First-principles data

Compound  Symmetry  Case  experimental value  Method  Remark  Result
scandium titanium nitride Sc2Ti6N  Fm-3m  ε_[001] = -3%, uniaxial  -  MS-B86bl  -  average DOS within approximately ±0.2 eV of the Fermi level 1.239 states/eV per atom
TiMoSe2Te2  P3m1  +1.6% biaxial strain in the (0001) plane  -  r2SCAN  doubtful: the average over energy may be far from the value at the Fermi level itself, and can even change the other way  average DOS within approximately ±0.2 eV of the Fermi level 0.283 states/eV per atom
TiW2Al6  C222  at 6 GPa  -  vdW-DF  -  average DOS within approximately ±0.2 eV of the Fermi level 0.782 states/eV per atom
niobium nickel silicide NbNi2Si  Fm-3m  -  -  HSE03  -  average DOS within approximately ±0.2 eV of the Fermi level 0.365 states/eV per atom; average Fermi velocity 5.983 10⁵ m/s
Ta2Co3NiSi4  C222  -  -  PBEsol+SOC  -  average DOS within approximately ±0.2 eV of the Fermi level 0.611 states/eV per atom; largest local spin magnetic moment μ_spin 0.120 Bohr magnetons; highest atom-resolved orbital moment m_L in absolute value 0.006 Bohr magnetons
Lu3SnC  Pm-3m  -  -  WC  -  average DOS within approximately ±0.2 eV of the Fermi level 0.409 states/eV per atom
LuNi4Ga2Al intermetallic  R-3m  +1% equibiaxial strain in (10-10), other strain components zero  -  HISS+SOC  -  average DOS within approximately ±0.2 eV of the Fermi level 0.338 states/eV per atom
hafnium germanide Hf2Ge  I4/mcm  -0.8% (110) biaxial strain  -  r²SCAN+SOC  -  average DOS within approximately ±0.2 eV of the Fermi level 0.370 states/eV per atom; strain energy E_s 2.327 meV/atom; average in-plane stress (tensile positive) -2.398 GPa
Mg4NiSTe4  I-4  -  -  mBEEF  -  average DOS within approximately ±0.2 eV of the Fermi level 0.427 states/eV per atom; spin polarization near the Fermi level -99.88 %; largest local spin magnetic moment μ_spin 1.249 Bohr magnetons
lanthanum iridium palladium antimonide LaIrPdSb2  P4/nmm  ε_[001] = -4.5%, uniaxial  -  SCAN  -  average DOS within approximately ±0.2 eV of the Fermi level 0.420 states/eV per atom
cerium platinum silicide CePtSi  I41md  -  -  r2SCAN  -  average DOS within approximately ±0.2 eV of the Fermi level 1.564 states/eV per atom
calcium magnesium platinum germanide Ca2MgPt4Ge3  P-4m2  -2% (110) biaxial strain  -  r2SCAN  -  average DOS within approximately ±0.2 eV of the Fermi level 0.469 states/eV per atom; average in-plane stress (tensile positive) -0.432 GPa
TiV4Mo intermetallic  Cmmm  -  -  PBEsol  -  average DOS within approximately ±0.2 eV of the Fermi level 1.306 states/eV per atom; Hill-averaged shear modulus G_H 56.25 GPa; Young's modulus (Voigt–Reuss–Hill average) 153.6 GPa; VRH Poisson's ratio 0.365; polycrystalline P-wave velocity 6.173 km s⁻¹; polycrystalline transverse sound velocity 2.844 km s⁻¹
AlAsS2  P2/c  -  -  LDA  -  average DOS within approximately ±0.2 eV of the Fermi level 0.160 states/eV per atom
CoIn6 intermetallic  P4/mmm  -  -  AM05  -  average DOS within approximately ±0.2 eV of the Fermi level 0.638 states/eV per atom
ordered CdS0.75Te0.25  Cmmm  -  -  PBEsol  -  average DOS within approximately ±0.2 eV of the Fermi level 0.157 states/eV per atom
CoNi  P-3m1  -  CoNi (alloy, Fm-3m): ordered moment 1.8 μB (for Co, neutron diffuse scattering)  LDA  -  average DOS within approximately ±0.2 eV of the Fermi level 1.044 states/eV per atom; average Fermi velocity 2.952 10⁵ m/s; spin polarization near the Fermi level -68.02 %; largest local spin magnetic moment μ_spin 1.619 Bohr magnetons
NaRuBiSbO6  R3  +1.2% (0001) biaxial strain  -  optPBE-vdW  -  average DOS within approximately ±0.2 eV of the Fermi level 0.477 states/eV per atom; spin polarization near the Fermi level -99.02 %; largest local spin magnetic moment μ_spin 0.790 Bohr magnetons
Co5Mn3 intermetallic  Pmm2  -  -  PBEsol  -  average DOS within approximately ±0.2 eV of the Fermi level 1.351 states/eV per atom; spin polarization near the Fermi level -1.26 %; largest local spin magnetic moment μ_spin 1.277 Bohr magnetons
Sc4NO3  Pm-3m  -  -  PBEsol  -  average DOS within approximately ±0.2 eV of the Fermi level 0.328 states/eV per atom; Hill-averaged shear modulus G_H 134.7 GPa; Young's modulus (Voigt–Reuss–Hill average) 330.4 GPa; stiffness matrix element C11 431.1 GPa; stiffness matrix element C12 86.63 GPa; stiffness matrix element C44 114.2 GPa
Ti2InN MAX phase  -  -0.8% (10-10) biaxial strain  -  r2SCAN  -  average DOS within approximately ±0.2 eV of the Fermi level 0.534 states/eV per atom; strain energy E_s 1.934 meV/atom; average in-plane stress (tensile positive) -2.571 GPa
BaMgAgGa intermetallic  R3m  under 6 GPa  -  PBEsol  -  average DOS within approximately ±0.2 eV of the Fermi level 0.570 states/eV per atom; average Fermi velocity 3.342 10⁵ m/s
Rh8Cu intermetallic  I4/mmm  -  -  LDA  -  average DOS within approximately ±0.2 eV of the Fermi level 1.689 states/eV per atom
TiSnTaS6  P3m1  -1% uniaxial strain along [11-20]  -  HSE06+D3(BJ)  -  average DOS within approximately ±0.2 eV of the Fermi level 0.222 states/eV per atom; strain energy E_s 0.891 meV/atom; uniaxial stress σ (positive in tension) -1.591 GPa
Ta2W3Al2 intermetallic  R-3m  -  -  HSEsol+SOC  -  average DOS within approximately ±0.2 eV of the Fermi level 0.459 states/eV per atom
ordered Hf0.5Ti1.5N  P4mm  +2.25% [001] uniaxial strain, lateral dimensions fixed  -  r2SCAN  -  average DOS within approximately ±0.2 eV of the Fermi level 0.460 states/eV per atom; strain energy E_s 5.759 meV/atom; uniaxial stress σ (positive in tension) 6.042 GPa
Ta4Hf5 intermetallic  P-3m1  -  -  HSE12s  -  average DOS within approximately ±0.2 eV of the Fermi level 0.964 states/eV per atom
Sr2Zn3Al intermetallic  P-6m2  -2% (11-20) biaxial strain  -  r2SCAN  -  average DOS within approximately ±0.2 eV of the Fermi level 0.604 states/eV per atom
Rh  Fm-3m  -  shear modulus 150 GPa (298 K), Young's modulus 380 GPa (fcc, sample of hardness 135 HB), C11 413 GPa (single crystal), C12 193.5 GPa (single crystal, 300 K)  r2SCAN  -  average DOS within approximately ±0.2 eV of the Fermi level 1.267 states/eV per atom; average Fermi velocity 6.322 10⁵ m/s; Hill-averaged shear modulus G_H 162.0 GPa; Young's modulus (Voigt–Reuss–Hill average) 408.0 GPa; stiffness matrix element C11 445.2 GPa; stiffness matrix element C12 201.3 GPa
Ca6Mg2CN  P4/mmm  under 0.5 GPa  -  r2SCAN  -  average DOS within approximately ±0.2 eV of the Fermi level 0.827 states/eV per atom
manganese rhodium phosphide Mn2Rh3P  P-3m1  -  -  TM  -  average DOS within approximately ±0.2 eV of the Fermi level 0.543 states/eV per atom; spin polarization near the Fermi level 9.13 %; largest local spin magnetic moment μ_spin 3.731 Bohr magnetons
magnesium tantalum selenide Mg3TaSe4  Cmmm  -  -  PBEsol  -  average DOS within approximately ±0.2 eV of the Fermi level 0.489 states/eV per atom